## Pb2TiNbO6 (P4/mmm)
WC results
volume per atom: 13 Å³ per atom

## Cr2La2GeO9 (C2/m, #12)
PBE+U results
volume per atom: 13 Å³ per atom

## Pb2SSe (R-3m, #166), at 0.5 GPa
PBEsol results
volume per atom: 27 Å³ per atom

## β-Ti
PBEsol results
volume per atom: 17 Å³ per atom
experiment: volume 17.68 Å³/atom (298 K, diffraction)

## NbTaO5 (C2/m, #12), at 3 GPa
PBEsol results
volume per atom: 14 Å³ per atom

## In2TeP (R-3m)
PBE results
volume per atom: 26 Å³ per atom

## Ti2Ge2TeO (P4mm)
MACE-MPA-0 (machine-learned potential) results
volume per atom: 17 Å³ per atom

## NaCl-type LiI, -3% biaxial strain in the (001) plane
MACE-MPA-0+D3(BJ) (machine-learned potential) results
volume per atom: 25 Å³ per atom
experiment: unstrained LiI (Fm-3m): volume 27.00 Å³/atom (diffraction)

## W2NbTa (P2/m, #10), +1.5% uniaxial strain along [010]
MACE-MPA-0 (machine-learned potential) results
volume per atom: 17 Å³ per atom

## NiTiLa2O6 (Fm-3m, #225)
PBEsol results
volume per atom: 12 Å³ per atom

## InAu2Pd (P3m1, #156), at 8 GPa
PBE results
volume per atom: 17 Å³ per atom

## Mg2HgSeTe2 (I-4m2, #119)
LDA results
volume per atom: 30 Å³ per atom

## SnZrHfS6 (P3m1, #156), at 4 GPa
PBE results
volume per atom: 21 Å³ per atom

## GeSiCSn (Pmn2_1, #31), -1.5% uniaxial strain along [100]
PBEsol results
volume per atom: 17 Å³ per atom

## tetragonal PbTiO3 (P4mm)
rev-vdW-DF2 results
volume per atom: 13 Å³ per atom
experiment: volume 12.68 Å³/atom (298 K, diffraction)

## Ag, +1% uniaxial strain along [001]
SCC-DFTB (tight binding) results
volume per atom: 19 Å³ per atom
experiment: unstrained Ag (Fm-3m): volume 17.05 Å³/atom (293 K, diffraction)

## Fe3WSr4O12 (P4/mmm, #123)
PBEsol results
volume per atom: 12 Å³ per atom

## InAlSb2 (P3m1)
r2SCAN+rVV10 results
volume per atom: 32 Å³ per atom

## Ag6AlBi (Pmm2)
CHGNet 0.3.0 (machine-learned potential) results
volume per atom: 19 Å³ per atom

## Ti5Ge3 (P6_3/mcm, #193), -2% biaxial strain in the (11-20) plane
MACE-MPA-0 (machine-learned potential) results
volume per atom: 16 Å³ per atom
experiment: unstrained Ti5Ge3 (P63/mcm): volume 16.06 Å³/atom (diffraction)

## TaHf2Y (Pmm2, #25), -2.4% biaxial strain in the (001) plane
PBE results
volume per atom: 23 Å³ per atom

## B2NAs (P3m1, #156)
PET-OMat-S (machine-learned potential) results
volume per atom: 10 Å³ per atom

## CdPb2F6 (I4/mmm, #139)
SevenNet-0 (machine-learned potential) results
volume per atom: 16 Å³ per atom

## cinnabar-type HgTe
r2SCAN+D3(BJ) results
volume per atom: 31 Å³ per atom
experiment: HgTe (F-43m): volume 33.50 Å³/atom (diffraction)